DFT results

Formula & Space group & System & Theory & Theoretical smallest direct gap [eV] & measured \\
\hline
In2Ga3N5 & I-4m2 & at 2 GPa & SCAN & 0.792 & In2Ga3N5 (alloy, P63mc): band gap = 2.05 eV (film, optical transmission) \\